## beta-zinc pyrovanadate
PBEsol results
V/N: 12.0 Å3/atom
measured: volume = 12.71 Å³/atom (diffraction)

## YPt₂O₄ in I4₁/a
r²SCAN results
V/N: 12.0 Å3/atom